DFT results

Within PET-OMat-S (machine-learned potential), ZrMnCoSn (space group F-43m) is found to have a volume of 15.4 Å³ per atom. Ba1 Ga2 Sr1 (space group #11) was studied in GGA-PBEsol, where its volume equals 35.8 Å³ per atom. Ag3 Pt5 Sn4 Zr4 (space group #215) was studied in PET-OMat-S (machine-learned potential), where its volume equals 19.1 Å³ per atom. Within SCAN+rVV10, Pd3In (space group Pm-3m) is found to have a volume of 15.7 Å³ per atom. Within r²SCAN, Ir5 Sn2 (space group #123) is found to have a volume of 17.0 Å³ per atom. chalcopyrite MgGeP2 (at 6 GPa) was studied in LDA, where its volume equals 20.0 Å³ per atom. Fe2 In1 U1 (space group #225) was studied in LDA, where its volume equals 15.2 Å³ per atom. Hg1 Pb3 Se2 Te2 (space group #65) (-2.4% biaxial strain in the (010) plane) was studied in SevenNet-l3i5 (machine-learned potential), where its volume equals 30.2 Å³ per atom. Within r²SCAN, D022 NbAl3 (space group I4/mmm) (-2% biaxial strain in the (110) plane) is found to have a volume of 15.2 Å³ per atom. Within rVV10, Br2 O6 Sb4 Sr1 (space group #139) (+1.5% biaxial strain in the (001) plane) is found to have a volume of 18.8 Å³ per atom. Bi1 Pt3 Sb2 (space group #63) was studied in r²SCAN, where its volume equals 21.6 Å³ per atom. In experiments on YNbO4 (C2/c), the volume is 12.22 Å³/atom (diffraction). Within MACE-MPA-0 (machine-learned potential), fergusonite YNbO4 (space group C2/c) is found to have a volume of 12.9 Å³ per atom. Cr1 Mo1 N2 (space group #8) was studied in MACE-MPA-0 (machine-learned potential), where its volume equals 9.4 Å³ per atom. MgPtGa (space group I4mm) was studied in MS0, where its volume equals 15.5 Å³ per atom. Within BEEF-vdW, Cd2 H2 O3 (space group #164) is found to have a volume of 12.3 Å³ per atom. Within PET-OMat-S (machine-learned potential), AgFeI4 (space group C2) is found to have a volume of 43.3 Å³ per atom.